Computed values

| compound | symmetry | system | functional | remark | result | measured |
|---|---|---|---|---|---|---|
| Te1 Zr3 | I-4, no. 82 | - | r2SCAN+rVV10 | - | density 7.32 g/cm³; energy above competing phases -21 meV/atom; cohesive energy 5.71 eV/atom; states at Fermi level 0.70 per eV per atom | - |
| L10 NiPt | P4/mmm, no. 123 | (1 0 1) facet | r²SCAN | - | adsorption energy of whole H2O in r2SCAN -0.51 eV | - |
| Fe2GeO4 (iron orthogermanate) | Fd-3m, no. 227 | - | r2SCAN+U | - | computed gap's slope with the logarithm of the volume -2.85 eV; gap's slope with pressure 15.3 meV per GPa; computed least direct gap's slope with the logarithm of the volume -2.89 eV; growth of the moments for 1% more volume 0.06 % | - |
| Y3Au7Si4 | C2/m | (20-1) surface | r²SCAN | - | adsorption energy of O by r2SCAN -2.058 eV; adsorption energy of OOH by r2SCAN 1.04 eV; adsorption energy of O less that of OOH by r2SCAN -3.09 eV | - |
| K3 Se4 V1 | I-42m, no. 121 | - | r²SCAN | - | density-of-states mass of the electrons 3.44 mₑ; density-of-states mass of the holes 22.30 mₑ; electrons' least distance to the next band, among the states near their edge 0.01 eV; electron mass in the lightest direction 2.32 mₑ; electron mass in the heaviest direction 6.50 mₑ; distance from the electrons' edge to the other spin's 0.00 eV | - |
| Nb1 O8 V3 | Cmmm, no. 65 | - | HSE06 | the magnetic order is undecided | net moment 0.33 μB/atom | - |
| I2 O4 Sr3 Te1 | Amm2, no. 38 | - | r²SCAN | - | energy of formation -2.33 eV/atom | - |
| AgIn3Sb2Te2 | P-4m2 | - | the study of doping limits (r2SCAN+rVV10, against HSE06's band edges) | - | n-type doping limit below the conduction-band bottom -0.27 eV; p-type doping limit above the valence-band top 0.18 eV | - |
| Li1 O8 Ti4 | Cm, no. 8 | (0 0 1) facet | the study of adsorption in BEEF-vdW (on RPBE's structures) | - | spread of the adsorption energy of H over BEEF-vdW's ensemble 0.21 eV; spread of the adsorption energy of O over BEEF-vdW's ensemble 0.30 eV; spread of the adsorption energy of H less that of O over BEEF-vdW's ensemble 0.16 eV | - |
| Nb2AlB6 | P6/mmm | (0001) surface | r²SCAN | - | work function 4.76 eV | - |
| In5 La1 Pd1 | P4/mmm, no. 123 | neutral indium-site vacancy, In-rich | PBEsol | - | defect formation energy 1.01 eV | - |
| Ba2 N2 Zn1 | I4/mmm, no. 139 | - | r²SCAN | - | volume 22.5 Å³/atom | volume 22.51 Å³/atom (diffraction) |
| Ag2 Cu1 P1 Te4 | I-4, no. 82 | (1 2 1) facet | r2SCAN+rVV10 | - | surface energy 0.41 J/m2 | - |
| Ag4 Cd1 Ge2 S7 | Cc, no. 9 | neutral silver-site vacancy, Ag-rich | r²SCAN | - | defect formation energy 0.93 eV | - |
| Ba1 O3 Sn2 | C2/c, no. 15 | - | r²SCAN | - | net moment 0.00 μB/atom | - |
| La5 Sn2 Te2 | Cmce, no. 64 | - | r²SCAN | - | density 6.58 g/cm³; energy above competing phases 38 meV/atom; cohesive energy 4.69 eV/atom; states at Fermi level 0.75 per eV per atom | - |
| Ge4 W3 | I4/mmm, no. 139 | - | r²SCAN | - | mean energy of a set of vacancies 1.72 eV | - |
| Ag1 K1 S4 Y2 | Cmcm, no. 63 | - | HSE06 | - | computed band gap 2.21 eV | - |
| rock-salt RbI | Fm-3m | - | r2SCAN+rVV10 | - | energy of formation -1.71 eV/atom | formation enthalpy -330 kJ/mol (298 K, thermochemical table) |
| Be1 Ge1 Te4 Tl2 | I-42m, no. 121 | - | r2SCAN+rVV10 | - | bulk modulus 30 GPa | - |
| Na6Si2Se7 | C2/c | - | r2SCAN+rVV10 | - | net moment 0.00 μB/atom | - |
| Pt3Cd2 | P4/m | (121) surface | the study of adsorption in HSE06 (starting from r2SCAN's structures) | - | adsorption energy of H by HSE06 -0.74 eV; adsorption energy of CO by HSE06 -1.916 eV; adsorption energy of H less that of CO by HSE06 1.17 eV | - |
| C1 Hf3 Ni1 | Cmcm, no. 63 | - | r²SCAN | - | density 12.56 g/cm³; energy above competing phases 10 meV/atom; cohesive energy 6.93 eV/atom; states at Fermi level 0.62 per eV per atom | - |
| Ba2 F10 Mg3 | C2/m, no. 12 | - | r2SCAN+rVV10 | - | shear modulus 40 GPa; Young's modulus 104 GPa | - |